According to PBEsol, CdGeN2 (R3m) (on the lattice of ZnGeN2) has a mean NN distance of 1.842 Å and a ⟨d_NN⟩ (Cd site, 4-fold coordination) of 2.059 Å.
According to PET-OMAD-S (machine-learned potential), zincblende AlAs (F-43m) (uniaxially strained by +1.6% along [001]) has an atomic volume of 23.0 A^3/atom. Experiment gives unstrained AlAs (F-43m) a volume of 22.67 Å³/atom (diffraction).